Computed values

formula, space group, system, functional, lowest Γ-point phonon frequency excluding acoustic modes (imaginary reported as negative) [cm⁻¹], ρph(300 K) in the ab plane [μΩ-cm], c-axis resistivity due to electron-phonon scattering at room temperature [μΩ-cm], electron-phonon coupling strength λ, electron MFP at room temperature [nm], measured
Lu, P63/mmc, at 2 GPa, r²SCAN, 70.90, 68.48, 29.98, 0.685, 2.303, "Lu (P63/mmc) at ambient pressure: resistivity 76.6 μΩ cm (in the basal plane, 295 K, handbook value), resistivity 34.7 μΩ cm (along c, 295 K, handbook value), electron–phonon coupling constant 0.31"